DFT results

Q: What does vdW-DF-cx give for the (110) surface of TiMo2Al (F-43m) (4.4 Å film)?
A: The WF is 4.2 eV.

Task: estimate the HSE03 result for Nb2Sn3(1 1 0) surface (Cmce, #64) (t_film = 11.2 Å).
Answer: WF 4.4 eV

Task: estimate the optPBE-vdW result for a sheet of WMo2O8.
Answer: WF 5.9 eV

Q: What does DFT (PBEsol) give for W7Ag(0 1 0) surface (Cmmm, #65) (t_film = 4.4 Å)?
A: The WF is 4.6 eV.

Task: estimate the vdW-DF3-opt1 result for Ca5Pt2(0 0 1) surface (C2/c, #15) (t_film = 11.2 Å).
Answer: WF 3.1 eV

Task: estimate the rVV10 result for a sheet of TaSe2 (R-3m) (3 layers).
Answer: WF 4.8 eV
In experiments on TaSe2 (P63/mmc), the work function is 5.5 eV (film, 4 layers, in-situ ultraviolet photoemission).

Q: What does HSE06 hybrid DFT give for a (10-10) slab of Zr3C2N (~8 Å thick ({211} of the parent cubic lattice), outermost C replaced by Si)?
A: The WF is 4.4 eV.

Q: What does r2SCAN+SOC give for Mg3PdZn(0 0 1) surface (C2/m, #12) (t_film = 11.3 Å)?
A: The WF is 3.7 eV.

Task: estimate the HSE06 hybrid DFT result for ordered Sr0.25Ca0.75Cu(11-20) surface (P3m1, #156) (t_film = 4.2 Å).
Answer: WF 2.9 eV

Q: What does SCAN+rVV10 give for YRh2B2C(1 0 0) surface (I4/mmm, #139) (t_film = 5.6 Å)?
A: The WF is 4.3 eV.

Q: What does SG4 give for a (11-20) slab of YPd2Sb (approximately 11 Å thick, indexed in the unit cell of the ordered structure)?
A: The WF is 4.0 eV.

Q: What does HSE06 hybrid DFT give for the (11-20) surface of Zr2ZnN (R-3m) (8.1 Å film)?
A: The WF is 3.1 eV.

Task: estimate the r2SCAN meta-GGA result for UPd2Ge2(1 0 0) surface (I4/mmm, #139) (t_film = 8.2 Å) (remark: not the ground state).
Answer: WF 4.1 eV

Q: What does WC give for Sr2Ca2Bi2S(1 0 0) surface (I4/mmm, #139) (t_film = 7.8 Å)?
A: The WF is 2.6 eV.

Task: estimate the SOGGA result for Zr2Co2Sn(1 0 1) surface (P4/mbm, #127) (t_film = 11.9 Å).
Answer: WF 3.6 eV

Task: estimate the r2SCAN meta-GGA result for SrNiGe3(1 0 0) surface (I4mm, #107) (t_film = 6.5 Å).
Answer: WF 3.9 eV

Q: What does DFT (PBEsol) give for a (110) slab of Sc2CuS (thickness ≈ 10 Å, indices referred to the ordered cell, Y substituted for the outermost Sc)?
A: The WF is 2.9 eV.

Task: estimate the DFT (PBEsol) result for CaCu2Si(11-20) surface (R-3m, #166) (t_film = 4.1 Å).
Answer: WF 3.8 eV

Task: estimate the MGGAC result for a (101) film of Mg5Y (about 13 Å thick ({301} on the underlying tetragonal axes), with Cd for the outermost Mg).
Answer: WF 3.8 eV

Q: What does mBEEF give for La2AgCu(1 1 0) surface (P4/mmm, #123) (t_film = 13.1 Å)?
A: The WF is 2.8 eV.

Q: What does HSE12s give for MgIr2Zn6(11-20) surface (R-3m, #166) (t_film = 14.6 Å)?
A: The WF is 3.8 eV.

Task: estimate the r2SCAN meta-GGA result for a (0001) slab of Rh2Pd3 (~11 Å thick ({111} of the parent cubic lattice), outermost Rh replaced by Ru).
Answer: WF 5.3 eV

Task: estimate the DFT (PBEsol) result for the (100) surface of VAlO3 (P21/m) (4.9 Å film) (remark: not the ground state).
Answer: WF 4.7 eV

Q: What does HSE06 hybrid DFT give for a (110) slab of Pd2AuZn (~9 Å thick, outermost Au replaced by Cu)?
A: The WF is 4.5 eV.

Task: estimate the DFT (PBEsol) result for Y2PdGe(0 0 1) surface (P21/m, #11) (t_film = 14.5 Å).
Answer: WF 2.6 eV

Q: What does v2-sregTM give for a (110) slab of MgScRhPd (thickness: approx. 11 Å)?
A: The WF is 4.1 eV.

Task: estimate the r2SCAN+SOC result for YRh2Ga2(1 0 0) surface (P4/nmm, #129) (t_film = 6.3 Å).
Answer: WF 4.2 eV

Q: What does vdW-DF give for ZrPdSn(11-20) surface (P63/mmc, #194) (t_film = 9.3 Å)?
A: The WF is 4.1 eV.

Task: estimate the r2SCAN+SOC result for TaNb2Mo3(0 1 0) surface (Amm2, #38) (t_film = 4.8 Å).
Answer: WF 3.7 eV

Q: What does HISS give for Sr2Sn2Bi(1 1 0) surface (Cmmm, #65) (t_film = 8.7 Å)?
A: The WF is 3.4 eV.

Q: What does HSE06 hybrid DFT give for MnNiN2(1 1 0) surface (I-42d, #122) (t_film = 6.0 Å)?
A: The WF is 5.2 eV.

Q: What does r2SCAN meta-GGA give for the (100) surface of BaPd2InAl (P4/nmm) (9.1 Å film)?
A: The WF is 3.3 eV.